Computed values

compound; space group; system; functional; remark; result; experiment
rhombohedral PbGeCSi; R3m, rhombohedral; -; PET-OMat-S (machine-learned potential); without LO-TO splitting; top zone-centre optical mode 701 cm^-1; -
PtPdCo2; Pmmm; (110) surface, 6.5 Å film; WC; -; workfunction 5.15 eV; -
rhombohedral MgGeN2; R-3m, rhombohedral; (10-10) slab, film 4.3 angstroms in thickness; DFT-PBE; doubtful: it includes the strain energy of another functional's geometry; surface energy γ 2.11 J/m^2; -
tetrataenite (NiFe); -; (110) slab, film 5.2 angstroms in thickness; SevenNet-l3i5 (machine-learned potential); -; surface energy γ 2.32 J/m^2; -
monoclinic Si4C3Ge; Cm, monoclinic; (010) slab, film 6.4 angstroms in thickness; PET-OMAD-S (machine-learned potential); -; surface energy γ 1.28 J/m^2; -
ZrSSe; -; neutral Se vacancy defect (VSe) (site 2 of 3) in a sheet, cell size N_atoms = 24; PW91; doubtful; workfunction 4.98 eV; -
MgZnO2; Cm; -; DFT-PBEsol; -; "calculated largest spacing between adjacent energy levels near the Fermi level 1.755 eV; calculated E_LUMO − E_HOMO 1.755 eV"; MgZnO2 (alloy, P63mc): band gap = 4.5 eV (film)
PtCdAl2; P-3m1; -; DFT-PBEsol; -; "density of states within about 0.2 eV of the Fermi energy 0.515 states/eV per atom; ⟨v_F⟩ 7.369 10⁵ m/s"; -